{"formula": "KRb3Li4Te4", "sg": "I4mm", "case": "-1.5% biaxial strain in the (001) plane", "xc": "WC", "electron effective mass m* [m₀]": 0.23}
{"formula": "tetragonal Ag₄F₂Te", "sg": "I4/mmm", "xc": "HSE06+BSE", "EB of the lowest-lying direct exciton [eV]": 0.392, "BSE refractive index at 589 nm": 2.459}
{"formula": "trigonal Al₂As₅In₄P", "sg": "P3m1", "xc": "hybrid DFT (HSE06)", "formation enthalpy [eV atom⁻¹]": -0.4}
{"formula": "Ge3S2Te4", "sg": "P3m1", "case": "+0.5% biaxial strain in the (0001) plane", "xc": "rev-vdW-DF2", "volume [Å³/atom]": 25}
{"formula": "tetragonal FeMn₃Si₄Y₂", "sg": "P-4m2", "xc": "DFT (PBEsol)", "cell parameter a [Å]": 3.844, "lattice parameter c [Å]": 10.14, "ρ_calc [g/cc]": 5.662, "nearest-neighbor distance averaged over all atoms [Å]": 2.453, "shortest Si nearest-neighbour distance [Å]": 2.306, "maximum first-shell Si–neighbour separation r_max [Å]": 2.471}
{"formula": "monoclinic Br₂Cl₄KSbZn", "sg": "C2", "xc": "M05", "calculated bandgap energy [eV]": 5.0}
{"formula": "Mg2VO3", "sg": "Immm", "xc": "vdW-DF-C09", "remark": "doubtful", "directionally averaged hole effective mass (harmonic mean) [m₀]": 2.211}
{"formula": "Li4CdN2", "sg": "C2/m", "case": "-1.2% biaxial strain in the (0001) plane", "xc": "DFT-LDA", "volume [Å³/atom]": 10}
{"formula": "TiAgPtAl", "sg": "I-4m2", "xc": "hybrid DFT (HSE06)", "remark": "without LO-TO splitting", "highest phonon wavenumber at q = 0 (without LO–TO splitting) [cm-1]": 261}
{"formula": "tetragonal AlGaIr₄Mn₂", "sg": "P4/mmm", "xc": "r2SCAN+rVV10", "longitudinal wave speed cL in a polycrystal [km s⁻¹]": 5.183, "polycrystalline shear wave velocity [km s⁻¹]": 2.775, "Debye temperature derived from elastic moduli [K]": 386.4}
{"formula": "monoclinic hafnium dioxide", "sg": "P2₁/c", "case": "biaxial ε∥ = -1.5%, (001) plane", "xc": "GW (G0W0@PBE)", "calculated bandgap energy [eV]": 5.7, "measured": "unstrained HfO2 (P21/c): band gap = 5.9 eV"}
{"formula": "PbLaAgSe3", "sg": "P21/m", "xc": "vdW-DF2", "calculated minimum direct band gap [eV]": 1.284}
{"formula": "orthorhombic Al₂CaPt", "sg": "Cmcm", "case": "fixed BaPtAl₂ cell", "xc": "hybrid DFT (HSE06)", "calculated bandgap energy [eV]": 0.0}
{"formula": "monoclinic mercuric molybdate", "sg": "P2/c", "xc": "rMGGAC", "electron effective mass m* [m₀]": 1.02}
{"formula": "orthorhombic Hf₂Si₄TaW₄Zr", "sg": "Amm2", "xc": "optB86b-vdW", "remark": "doubtful: it includes the strain energy of another functional's geometry", "formation enthalpy [eV atom⁻¹]": -0.4}
{"formula": "orthorhombic AuInS₂", "sg": "Pna2₁", "xc": "mTASK", "median optical excitation energy [eV]": 6.606}
{"formula": "tetragonal AuCrFe₂N", "sg": "P4/mmm", "xc": "PET-OMat-S (machine-learned potential)", "K0 [GPa]": 78}
{"formula": "tetragonal Mg₄RbSb₃", "sg": "P4/mmm", "case": "uniaxially strained by +1% along [001]", "xc": "DFT (r2SCAN)", "directionally averaged hole effective mass (harmonic mean) [m₀]": 0.568, "E_strained − E_unstrained [meV/atom]": 0.314, "applied uniaxial stress (σ > 0 for tension) [GPa]": 0.319}
{"formula": "rhombohedral Al₂C₃Fe₅", "sg": "R-3m", "xc": "SevenNet-l3i5 (machine-learned potential)", "volume [Å³/atom]": 10}
{"formula": "TiCo3", "sg": "R-3m", "xc": "DFT (r2SCAN)", "remark": "doubtful", "formation enthalpy [eV atom⁻¹]": -0.2}
{"formula": "tetragonal Si₂SnZr₅", "sg": "I4/mcm", "xc": "PET-OMat-S (machine-learned potential)", "Voigt–Reuss–Hill shear modulus [GPa]": 57.87, "modulus of elasticity (Hill average) [GPa]": 147.3, "C11 [GPa]": 217.7, "C12 [GPa]": 59.83, "C13 [GPa]": 74.79, "C33 [GPa]": 136.6}
{"formula": "hexagonal strontium nickelate", "sg": "P6₃/mmc", "case": "biaxial ε∥ = +1.6%, (11-20) plane", "xc": "hybrid DFT (HSE06)", "calculated minimum direct band gap [eV]": 3.289, "E_strained − E_unstrained [meV/atom]": 4.639, "half-trace of the in-plane stress tensor (compression negative) [GPa]": 3.821}
{"formula": "rhombohedral LuNdO₂", "sg": "R-3m", "xc": "rMS-RPBEl", "magnetic moment per atom [μB per atom]": 1.0}
{"formula": "MnCoO4", "sg": "P21", "xc": "rVV10+SOC", "remark": "doubtful", "magnetic moment per atom [μB per atom]": 0.3}
{"formula": "rhombohedral Hg₂Mg₂SeTe₃", "sg": "R3m", "xc": "MACE-MPA-0 (machine-learned potential)", "K0 [GPa]": 35}
{"formula": "cubic Heusler GaMn₃", "xc": "DFT (r2SCAN)", "remark": "not the ground state", "structural energy difference relative to the P63/mmc form [meV/atom]": 66.50, "polycrystalline Poisson's ratio ν (Hill average)": 0.301}
{"formula": "rhombohedral Hf₂S₆V", "sg": "R-3", "case": "at 2 gigapascals", "xc": "r2SCAN+D3(BJ)", "remark": "doubtful", "mean density of states in a window of roughly ±0.2 eV centred on EF [states/eV per atom]": 0.359}
{"formula": "tetragonal Cu₈Ge", "sg": "I4/mmm", "case": "at 20 gigapascals", "xc": "MVS", "mean density of states in a window of roughly ±0.2 eV centred on EF [states/eV per atom]": 0.255}
{"formula": "rhombohedral Cd₂MgTe₇Zn₄", "sg": "R3m", "xc": "hybrid DFT (HSE06)", "volume [Å³/atom]": 31}
{"formula": "monoclinic C₃Hf₂Nb₂", "sg": "C2/m", "xc": "SOGGA", "calculated bandgap energy [eV]": 0.0}
{"formula": "orthorhombic Al₅MoNiTi", "sg": "Pmm2", "xc": "TPSS", "calculated bandgap energy [eV]": 0.0}
{"formula": "orthorhombic BaBi₂Co", "sg": "Cmcm", "xc": "PET-OMat-S (machine-learned potential)", "K0 [GPa]": 45}